First-principles data

## NiAgCu2 (P2/m), -1% biaxial strain in the (100) plane
DFT-LDA results
volume per atom: 11.9 Å³/atom

## AgSc4AlSe8 (P-42m), uniaxial strain ∥ [100]: +1.2%
r2SCAN meta-GGA results
volume per atom: 29.0 Å³/atom

## Ba2FeCuO4 (C2/m), at 4.5 GPa
r2SCAN meta-GGA results
volume per atom: 16.3 Å³/atom

## Mg2Ni (I4/mcm)
r2SCAN meta-GGA results
volume per atom: 16.7 Å³/atom
experiment: Mg2Ni (P6222): volume = 17.25 Å³/atom (diffraction)

## YMn2B2 (I4/mmm)
r2SCAN meta-GGA results
remark: doubtful
volume per atom: 12.9 Å³/atom

## Pb2SnNbO6 (P4/mmm)
MACE-MPA-0 (machine-learned potential) results
volume per atom: 14.0 Å³/atom

## Ti2PtAl3 (Cmmm)
PET-OMat-S (machine-learned potential) results
volume per atom: 15.6 Å³/atom

## TaCoNi2 (Amm2), +1.5% (001) biaxial strain
r2SCAN meta-GGA results
volume per atom: 12.1 Å³/atom

## VSnNbS6 (Cm)
r2SCAN+D3(BJ) results
volume per atom: 20.4 Å³/atom

## Y3TiO6 (R3)
r2SCAN meta-GGA results
volume per atom: 13.4 Å³/atom

## Hf3Mo2Se9Te (P3m1), at 2 GPa
rVV10 results
volume per atom: 23.2 Å³/atom

## Rh7Al (Fm-3m)
N12 results
volume per atom: 13.6 Å³/atom